First-principles data

Q: What does DFT (LDA) give for the (112̄0) face of In₅P₄As [R3m, #160] (6.4 Å thick)?
A: The computed band gap E_g is 0.64 eV.

Q: What does DFT-HSE06 give for SnSi₇ [R3, #146]?
A: The computed band gap E_g is 0.00 eV.

Task: estimate the PBE+D3(BJ) result for a sheet of As₂Se₃ [P2₁/c, #14] (2-layer slab).
Answer: computed band gap E_g 1.09 eV
As measured, bulk As2Se3 (monoclinic, P21/c) has an optical gap of 2.0 eV (single crystal, 10 K, direct-transition fit to absorption edge).

Q: What does HSE06@PBE give for the (11-20) surface of MgZnTe2 [R3m] (8.8 Å film)?
A: The computed band gap E_g is 2.86 eV.

Q: What does DFT-HSE06 give for the (112̄0) face of InGa₂SbAs₂ [P3m1, #156] (6.4 Å thick)?
A: The computed band gap E_g is 0.95 eV.

Q: What does DFT-PBEsol give for the (100) face of TiIrSi₂ [Pmn2₁, #31] (5.9 Å thick)?
A: The computed band gap E_g is 0.00 eV.

Q: What does PBE0@PBE give for Rb2Pt3S4 [Fmmm]?
A: The computed band gap E_g is 3.16 eV.

Q: What does DFT-PBEsol give for AlIn₃P₂AsSb [Pm, #6]?
A: The computed band gap E_g is 0.00 eV.

Q: What does DFT-HSE06 give for the (100) face of Al₂GaAs₃ [I4̄m2, #119] (10.0 Å thick)?
A: The computed band gap E_g is 1.38 eV.

Q: What does PBEsol+D3 give for a sheet of In₂AsBi [P4mm, #99] (2-layer slab)?
A: The computed band gap E_g is 0.00 eV.

Task: estimate the DFT (LDA) result for the (010) surface of cotunnite (PbCl2) [Pnma] (4.5 Å film).
Answer: computed band gap E_g 2.98 eV
As measured, PbCl2 (Pnma) has a band gap of 4.86 eV (probably a direct gap, at an unstated temperature, from optical spectra, on microcrystals embedded in NaCl).

Task: estimate the DFT (LDA) result for a sheet of B₂O₃ [R3̄c, #167] (4-layer slab).
Answer: computed band gap E_g 4.48 eV
Experiment gives bulk B2O3 (amorphous) an optical gap of 7.2 eV.